Crystal & Symmetry & Case & Method & Remark & Result & lab value \\
\hline
MgNiO$_2$(110) surface & #123 & - & r2SCAN+U & - & γ$_{surf}$ 1.12 J/m² & - \\
BaFe2O4 & Cmc21 & - & r2SCAN meta-GGA & - & highest magnetic moment on any atom 3.48 Bohr magnetons; volume magnetization μ$_{0M}$ 0.00 T; energetic preference for ferromagnetism over the lowest-lying alternative ordering -452 meV per magnetic atom & ordered moment 3.74 μB (gamma, stuffed tridymite, orthorhombic Cmc2_1, for Fe, 300 K, neutron powder diffraction) \\
U3O7F & Amm2 & - & r2SCAN+U & - & MFP above which phonons contribute half of κ$_L$ at 300 K from the Boltzmann transport equation with r²SCAN+U 23.6 nm; four-phonon scattering fraction for heat-carrying modes at 300 K from the Boltzmann transport equation with r2SCAN+U 7.1 % & - \\
black phosphorus (P) & - & - & r2SCAN meta-GGA & - & volume per atom 20.7 Å³/atom & volume 19.03 Å³/atom (293 K, diffraction) \\
BiSb$_3$Te$_3$ & #166 & - & r2SCAN+rVV10 & - & cutoff MFP giving half of the total lattice thermal conductivity at 300 K by the BTE with the r2SCAN meta-GGA 12.5 nm; four-phonon contribution to the total scattering rate of heat-carrying phonons at 300 K (BTE, r2SCAN) 11.2 % & - \\
CdAlBiTe & #160 & - & r2SCAN+rVV10 & without spin-orbit coupling & theoretical band gap 0.43 eV & - \\
MgGaAl & #141 & - & r2SCAN meta-GGA & - & magnetic moment 0.00 μB per atom & - \\
chalcopyrite magnesium silicon arsenide & #122 & - & Boltzmann equation in r2SCAN & - & off-diagonal fraction κ$_{OD}$/κ$_L$ at 300 K (BTE, r2SCAN) 0.59 %; ratio of κ$_L$ in the most conductive direction to that in the least conductive at 300 K (Boltzmann transport, r²SCAN) 1.01; worst-direction phonon thermal conductivity k$_{ph}$ at 300 K (Boltzmann transport, r2SCAN) 21.06 W/mK; r2SCAN average phonon linewidth-to-frequency ratio at 300 K 0.5 %; κ$_l$,avg (300 K, phonon BTE, r2SCAN) 21.16 W/mK & - \\
Bi$_3$Te$_2$Se$_2$(20-1) surface & #12 & - & r2SCAN+rVV10 & - & γ$_{surf}$ 0.24 J/m² & - \\
anosovite-type tantalum(V) nitride & - & - & HSE06 hybrid DFT & - & theoretical band gap 2.26 eV & - \\
La$_2$Bi$_4$O$_9$ & #5 & - & r2SCANh & - & theoretical direct band gap 2.69 eV; theoretical E$_g$^SOC 2.51 eV; ρ 8.29 g/cm3; formation energy with respect to competing phases 69 meV atom⁻¹ & - \\
alpha-potassium nitrate & #62 & - & r2SCANh & - & theoretical band gap 4.61 eV & - \\
Mg4VO5 & C2/m & temperature: 300 & r2SCAN+U & - & four-phonon scattering fraction for heat-carrying modes at 300 K from the Boltzmann transport equation with r2SCAN+U 6.3 %; MFP above which phonons contribute half of κ$_L$ at 300 K from the Boltzmann transport equation with r²SCAN+U 47.1 nm & - \\
Cu2MoO5 & C2/m & temperature: 300 & Boltzmann equation in the hybrid HSE06 & - & mean relative phonon linewidth at 300 K (BTE, HSE06) 6.30 %; wave-like tunneling fraction of κ$_L$ at 300 K from the Boltzmann transport equation with HSE06 29.00 % & - \\
Ni5ZnAl2 & Pbam & (041) surface, no spin & r2SCAN+rVV10 & - & workfunction 4.96 eV & - \\
Li$_4$FeSi$_2$O$_7$ & #9 & - & a learned potential, harmonic, on a structure that the potential relaxed and DFT didn't & - & wavenumber of the lowest-lying q = 0 optical phonon computed with an ML potential (negative for an unstable mode) 105 cm-1; highest zone-centre mode wavenumber from an ML force field neglecting LO/TO splitting 1025 cm-1; lowest phonon frequency at cell-doubling wavevectors from a machine-learning potential (negative if imaginary) 75 cm-1; MLIP minimum phonon frequency ω$_{min}$ (negative if imaginary, otherwise 0) 0 cm-1; maximum phonon frequency (machine-learning potential) 1064 cm-1; ⟨ω$_{ph}$⟩ (ML potential) 469 cm-1 & - \\
PrTc4Si2 & Cmmm & - & r2SCAN, from the optical spectrum & - & intraband plasma frequency 3.66 eV & - \\
Sr$_8$Bi$_4$H$_2$O & #139 & - & r2SCAN meta-GGA & - & magnetic moment 0.00 μB per atom & - \\
ScInTe$_3$ & #12 & - & HSEsol & - & theoretical direct band gap 0.79 eV; theoretical E$_g$^SOC 0.62 eV; ρ 5.58 g/cm3; formation energy with respect to competing phases 64 meV atom⁻¹ & - \\
Cd$_3$MnTe$_4$ & #121 & - & r2SCAN meta-GGA & - & compression modulus 40 GPa & - \\
GaSI & I41/a & - & TASK & - & theoretical band gap 3.18 eV & - \\
HfZr & P-6m2 & - & r2SCAN meta-GGA & - & ρ 9.78 g/cm3; formation energy with respect to competing phases 31 meV atom⁻¹; electronic DOS g(E$_F$) 0.68 per eV per atom & - \\
K2Hg3Ge2Se8 & Aea2 & - & r2SCAN meta-GGA & - & ρ 5.38 g/cm3; formation energy with respect to competing phases -20 meV atom⁻¹; cohesive energy 2.68 eV per atom & K2Hg3Ge2Se8 (orthorhombic): density 5.659 g/cm³ (from X-ray cell) \\
Mg$_2$In$_2$Te$_5$ & #164 & - & r2SCAN+rVV10 & - & compression modulus 30 GPa & - \\
TmPdAl & #62 & - & r2SCAN meta-GGA & - & λ × mean-squared phonon energy from r2SCAN (SOC correction included, if any) 93 meV²; α²F-weighted log-average phonon energy from r2SCAN, including any correction for SOC 12.0 meV; μ₀H_c(0 K) 0 mT & - \\
spinel MnFe2O4 & Fd-3m & temperature: 300 & Boltzmann equation in the hybrid HSE06 & - & mean relative phonon linewidth at 300 K (BTE, HSE06) 2.50 %; wave-like tunneling fraction of κ$_L$ at 300 K from the Boltzmann transport equation with HSE06 4.00 % & - \\
RbBiO$_2$ & #15 & - & r2SCAN+rVV10 & - & formation energy from the elements -1.51 eV per atom & - \\
Cs2HgInBr6 & Fm-3m & - & r2SCAN+rVV10 & - & formation energy from the elements -1.33 eV per atom & - \\
holmia & #12 & - & r2SCAN+rVV10 & - & ρ 9.40 g/cm3; formation energy with respect to competing phases 20 meV atom⁻¹ & Ho2O3 (cubic, Ia-3): density 8.41 g/cm³ (theoretical density) \\
ScHf2N3 & C2/m & (10-1) surface & r2SCAN meta-GGA & - & workfunction 1.88 eV & - \\
AgCuZnSnTe$_4$ & #82 & - & r2SCAN meta-GGA & - & frequency of the softest of the zone-centre optic and cell-doubling modes calculated with r2SCAN 30 cm-1 & - \\
Sc$_2$RuAu & #225 & - & r2SCAN meta-GGA & - & ρ 9.11 g/cm3; formation energy with respect to competing phases 86 meV atom⁻¹; cohesive energy 5.15 eV per atom; electronic DOS g(E$_F$) 0.54 per eV per atom & - \\